When cubic Nb3O8W (Pm-3m, no. 221) (+0.8% [111] uniaxial strain) is calculated with GGA-PBEsol, the cell volume per atom is 10.0 A^3/atom. We ran r²SCAN on monoclinic BiLaNa2Te4 (P2/m, no. 10) and found that its average electron effective mass is 0.26 mₑ. We ran HSE on orthorhombic ordered MgSe0.2S0.4Te0.4 (Imm2, no. 44) and found that its calculated band gap is 2.57 eV. When monoclinic MoO6Sr3 (C2/m, no. 12) is calculated with GGA-PBEsol, the cell volume per atom is 14.6 A^3/atom. We ran r²SCAN on tetragonal CoNiO2Te2 (P4mm, no. 99) (-1.2% biaxial strain parallel to (001)) (remark: doubtful) and found that its cell volume per atom is 18.0 A^3/atom. When tetragonal BeLiP (P4/nmm, no. 129) is calculated with PET-OMAD-S (machine-learned potential), the average lattice thermal conductivity at 300 K is 10.28 W m⁻¹ K⁻¹, the in-plane (⊥ c) lattice thermal conductivity at 300 K is 12.57 W m⁻¹ K⁻¹, the κ_L,c(300 K) is 5.705 W m⁻¹ K⁻¹ and the isotopically pure lattice thermal conductivity κ_pure at 300 K, averaged over x, y and z is 10.40 W m⁻¹ K⁻¹. We ran GGA-PBEsol on rhombohedral Cd7STe6 (R-3m, no. 166) and found that its calculated band gap is 0.00 eV. When rhombohedral ordered Hg0.75Zn0.25Se (R3m, no. 160) (-1% biaxial strain parallel to (11-20)) is calculated with r²SCAN (remark: without LO-TO splitting), the highest Γ-point phonon frequency is 218 cm^-1. When LuScAs2O8 (I-4m2) (+3% shear strain between [001] and [100]) is calculated with optB88-vdW, the elastic strain energy is 3.065 meV atom⁻¹ and the shearing stress is 2.193 GPa. When orthorhombic Eu2Ge6PdPt (Amm2, no. 38) is calculated with r²SCAN, the cell volume per atom is 20.1 A^3/atom. We ran HISS on Sr2Au (Pnnm) and found that its min. optical phonon freq. at Γ (imag. as negative) is 33.45 cm^-1. We ran MS0 on monoclinic MgO6Ta2 (C2/m, no. 12) (remark: doubtful) and found that its directional harmonic mean hole mass ⟨1/m_h*⟩⁻¹ is 2.890 mₑ. We ran TPSS on tetragonal InMgNi2 (P4/mmm, no. 123) and found that its D(E) averaged from about 0.2 eV below to about 0.2 eV above E_F is 0.593 states/eV per atom, its ⟨v_F⟩ is 4.934 10⁵ m/s and its energy relative to the Fm-3m phase is 18.03 meV atom⁻¹. We ran MS2 on monoclinic O7Si2SrZr (C2, no. 5) (remark: doubtful: it includes the strain energy of another functional's geometry) and found that its enthalpy of formation is -3.22 eV/atom. We ran MACE-MPA-0 (machine-learned potential) on cubic OSn4 (Pm-3m, no. 221) and found that its enthalpy of formation is -0.34 eV/atom. We ran r²SCAN on hexagonal Mg3Rh2Sc3 (P-62m, no. 189) and found that its cell volume per atom is 19.8 A^3/atom. We ran PET-OMAD-S (machine-learned potential) on YPtSb (F-43m) and found that its isotropic shear modulus μ (Hill approximation) is 52.58 GPa, its Young's modulus (Voigt–Reuss–Hill average) is 135.1 GPa, its single-crystal elastic constant C11 is 170.1 GPa, its single-crystal elastic constant C12 is 71.87 GPa, its single-crystal elastic constant C44 is 55.01 GPa and its largest normal-mode wavenumber at the simulation cell's Brillouin-zone center is 201.2 cm^-1. We ran r²SCAN on trigonal AlAs3Ga7N5 (P3m1, no. 156) (-3% biaxial strain parallel to (0001)) (remark: without LO-TO splitting) and found that its highest Γ-point phonon frequency is 636 cm^-1. When hexagonal Mg3PdSi2Y3 (P-62m, no. 189) is calculated with GAM, the cell volume per atom is 21.0 A^3/atom. We ran r²SCAN on orthorhombic ordered GaP0.6Sb0.4 (Imm2, no. 44) and found that its ρ_calc is 4.869 g/cm^3, its avg. NN distance r_NN is 2.410 Å, its lattice parameter a is 4.045 Å, its b lattice parameter is 20.30 Å, its c lattice constant is 5.689 Å and its Ga-site bond length averaged over the 4 nearest neighbours is 2.481 Å. We ran rev-vdW-DF2 on tetragonal In2PdZr (P4/mmm, no. 123) and found that its D(E) averaged from about 0.2 eV below to about 0.2 eV above E_F is 0.425 states/eV per atom, its ⟨v_F⟩ is 5.936 10⁵ m/s, its isotropic shear modulus μ (Hill approximation) is 42.88 GPa, its Young's modulus (Voigt–Reuss–Hill average) is 113.7 GPa, its single-crystal elastic constant C11 is 149.8 GPa and its single-crystal elastic constant C12 is 81.31 GPa. We ran GFN1-xTB (tight binding) on wurtzite GaP (P63mc) (+1.5% biaxial strain in the (11-20) plane) and found that its cell volume per atom is 23.0 A^3/atom. In the lab, unstrained GaP (F-43m) shows a volume of 20.24 Å³/atom (diffraction). When B3 BeTe (-2.25% [110] uniaxial strain, lateral dimensions fixed) is calculated with CAM-B3LYP, the calculated direct gap E_g,dir is 7.048 eV, the elastic strain energy is 5.699 meV atom⁻¹ and the longitudinal stress in uniaxial tension (+) or compression (−) is -3.244 GPa. As measured, unstrained BeTe (zinc blende, F-43m) has a smallest direct gap of 4.1 eV (300 K, optical reflection). When tetragonal InNi5P (P4/mmm, no. 123) is calculated with GGA-PBEsol, the electrical resistivity at 300 K is 11.4 μΩ-cm.